crystal & symmetry & system & functional & remark & result & experiment \\
\hline
In2AgSc3 & P-3m1, #164 & Au atom occupying an Ag lattice site (AuAg), site fraction 1/6 & hybrid DFT (HSE06) & - & electronic DOS in a window of about ±0.4 eV centered on the Fermi energy 0.507 states/eV per atom & - \\
RuU2C2 & I4/mmm, #139 & O atom occupying a C lattice site (OC), site fraction 1/10 & DFT (r2SCAN) & - & electronic DOS in a window of about ±0.4 eV centered on the Fermi energy 0.972 states/eV per atom; DOS spin polarization near E_F 66.24 %; total magnetization of the cell 10.9 μB; highest spin magnetic moment among all atomic sites 1.294 μB & - \\
Cu5Co2 & R-3m, #166 & Ga atom occupying a Co lattice site (GaCo), 25% Ga substitution & DFT (LDA) & - & electronic DOS in a window of about ±0.4 eV centered on the Fermi energy 0.563 states/eV per atom; DOS spin polarization near E_F -37.30 %; total magnetization of the cell 4.326 μB; highest spin magnetic moment among all atomic sites 1.543 μB & - \\
RhPtNi2Ge2 & P4mm & Al substituting for Ge (next to 4 Ni, 4 Pt and 1 Rh), 25% Al & TM & - & electronic DOS in a window of about ±0.4 eV centered on the Fermi energy 0.599 states/eV per atom & - \\
Y21Se12Cl2 & P-1, #2 & intermediate defect pair & DFT (r2SCAN) & - & electronic DOS in a window of about ±0.4 eV centered on the Fermi energy 0.673 states/eV per atom; E_int of the pair (< 0 for attraction) 0.084 eV & - \\
CdSiAs2 & P-4m2 & neutral As vacancy, 32-atom cell & vdW-DF3-opt1 & - & electronic DOS in a window of about ±0.4 eV centered on the Fermi energy 0.229 states/eV per atom & - \\
Ti3Co & Cmcm & Pd substituting for Co, 1 in 6 & DFT (r2SCAN) & - & electronic DOS in a window of about ±0.4 eV centered on the Fermi energy 1.198 states/eV per atom & - \\
Fe3Si & Fm-3m & - & vdW-DF2 & - & electronic DOS in a window of about ±0.4 eV centered on the Fermi energy 0.968 states/eV per atom; DOS spin polarization near E_F 34.66 %; highest spin magnetic moment among all atomic sites 2.341 μB & ordered moment 2.4 μB (for Fe) \\
Co4VZr & F-43m, #216 & - & hybrid DFT (HSE06) & doubtful: the cells may be in different spin or electronic states, so their differences needn't come from the stated change & electronic DOS in a window of about ±0.4 eV centered on the Fermi energy 0.495 states/eV per atom; DOS spin polarization near E_F -22.03 %; highest spin magnetic moment among all atomic sites 1.792 μB & - \\
AlGa2Fe6 & C2/m, #12 & - & HISS & doubtful: the cells may be in different spin or electronic states, so their differences needn't come from the stated change & electronic DOS in a window of about ±0.4 eV centered on the Fermi energy 0.243 states/eV per atom; DOS spin polarization near E_F -21.79 %; highest spin magnetic moment among all atomic sites 2.959 μB & - \\
SnCu7 & Fm-3m, #225 & Sb atom occupying a Sn lattice site (SbSn), site fraction 1/4 & hybrid DFT (HSE06) & - & electronic DOS in a window of about ±0.4 eV centered on the Fermi energy 0.224 states/eV per atom & - \\
Ir4LaSe8 & R-3m, #166 & P atom occupying a Se lattice site (PSe) (site 1 of 2), site fraction 1/16 & DFT (r2SCAN) & - & electronic DOS in a window of about ±0.4 eV centered on the Fermi energy 0.311 states/eV per atom & - \\
Ag4Al & C2/m & Zn substituting for Ag, 1 in 24 & DFT-PBEsol & - & electronic DOS in a window of about ±0.4 eV centered on the Fermi energy 0.273 states/eV per atom & - \\
ordered Hf0.5Ti0.5ZrCoSi2 & C222, #21 & - & PBEsol+SOC & - & electronic DOS in a window of about ±0.4 eV centered on the Fermi energy 0.835 states/eV per atom; highest spin magnetic moment among all atomic sites 0.744 μB; maximum on-site orbital magnetic moment (absolute value) 0.028 μB & - \\
enargite-type Cu3SbS4 & - & Pb atom occupying a Cu lattice site (PbCu) (site 1 of 2), site fraction 1/12 & DFT-PBEsol & - & electronic DOS in a window of about ±0.4 eV centered on the Fermi energy 0.377 states/eV per atom & - \\
W3Nb13 & Amm2, #38 & - & r2SCAN+D3(BJ)-ATM & - & electronic DOS in a window of about ±0.4 eV centered on the Fermi energy 1.135 states/eV per atom & - \\
Pd15SeTe16 & P-3m1, #164 & - & vdW-DF-C09 & - & electronic DOS in a window of about ±0.4 eV centered on the Fermi energy 0.536 states/eV per atom & - \\
SrNiSn3 & I4mm & Ca substituting for Sr, 1 in 5 & hybrid DFT (HSE06) & - & electronic DOS in a window of about ±0.4 eV centered on the Fermi energy 0.283 states/eV per atom & - \\
PtAu8Ag6 & R-3 & - & DFT (r2SCAN) & - & electronic DOS in a window of about ±0.4 eV centered on the Fermi energy 0.255 states/eV per atom & - \\
NiBa2O4 & I4/mmm, #139 & neutral Ni vacancy (VNi), supercell size: 35 atoms & r2SCAN+rVV10 & - & electronic DOS in a window of about ±0.4 eV centered on the Fermi energy 0.687 states/eV per atom; DOS spin polarization near E_F -34.92 %; total magnetization of the cell 3.91 μB; highest spin magnetic moment among all atomic sites 0.761 μB & - \\
MoCu3Te4 & P-43m & neutral Cu interstitial, 32-atom cell & DFT-PBEsol & - & electronic DOS in a window of about ±0.4 eV centered on the Fermi energy 0.654 states/eV per atom & - \\
AlNi9Ta2 & P4/mmm, #123 & neutral Al on the Ni site (AlNi) (site 4 of 4), supercell size: 48 atoms & SG4 & - & electronic DOS in a window of about ±0.4 eV centered on the Fermi energy 0.831 states/eV per atom & - \\
Pd2PtMn & P4/mmm, #123 & - & DFT (r2SCAN) & - & electronic DOS in a window of about ±0.4 eV centered on the Fermi energy 0.741 states/eV per atom; DOS spin polarization near E_F -6.31 %; highest spin magnetic moment among all atomic sites 4.054 μB & - \\
In4AuPd15 & P4/mmm, #123 & neutral In vacancy (VIn) (site 1 of 2), supercell size: 40 atoms & SG4 & - & electronic DOS in a window of about ±0.4 eV centered on the Fermi energy 0.923 states/eV per atom & - \\